Q: What does r²SCAN give for Na$_{3}$GeO$_{3}$ (R$\bar{3}$, #148)?
A: The V/N is 14.6 Å³ per atom.

Q: What does r²SCAN give for CsBaTa$_{2}$S$_{6}$ (C2, #5)?
A: The V/N is 25.5 Å³ per atom.

Task: estimate the r²SCAN result for TiCrSi (P4/nmm).
Answer: V/N 14.4 Å³ per atom

Task: estimate the r²SCAN result for V2O5 (C2) (no spin).
Answer: V/N 19.0 Å³ per atom
When V2O5 (Pmmn) is measured, the volume is 12.80 Å³/atom (292 K, diffraction).

Task: estimate the r2SCAN+U result for Ba$_{3}$Fe$_{2}$O$_{7}$ (P2$_{1}$/m, #11).
Answer: V/N 14.6 Å³ per atom

Task: estimate the r²SCAN result for VW4Si2B (I4/mcm).
Answer: V/N 13.1 Å³ per atom

Q: What does r2SCAN+U+rVV10 give for FePdOCl$_{3}$ (Cm, #8)?
A: The V/N is 20.4 Å³ per atom.

Q: What does r²SCAN give for K2NiSb2 (Cmcm)?
A: The V/N is 31.3 Å³ per atom.

Task: estimate the r²SCAN result for barium uranate (Pbcm, #57).
Answer: V/N 16.2 Å³ per atom

Q: What does r2SCAN+U give for Cu$_{4}$Fe$_{5}$O$_{9}$ (Pm, #6)?
A: The V/N is 11.3 Å³ per atom.

Q: What does r²SCAN give for K2MgS2 (Ibam)?
A: The V/N is 27.6 Å³ per atom.

Task: estimate the GGA-PBE result for LaBC$_{8}$ (C2/m, #12).
Answer: V/N 11.9 Å³ per atom

Task: estimate the r²SCAN result for thulium disulfide (P2$_{1}$/c, #14).
Answer: V/N 19.4 Å³ per atom

Q: What does GGA-PBEsol give for Na$_{2}$SrP$_{4}$O$_{12}$ (C2, #5)?
A: The V/N is 14.4 Å³ per atom.
In experiments on Na2SrP4O12 (P4/nbm), the volume is 12.74 Å³/atom (diffraction).

Task: estimate the r²SCAN result for TaVRe$_{2}$ (Fm$\bar{3}$m, #225).
Answer: V/N 15.1 Å³ per atom

Task: estimate the r2SCAN+rVV10 result for TlInCl$_{2}$ (P2$_{1}$, #4).
Answer: V/N 29.8 Å³ per atom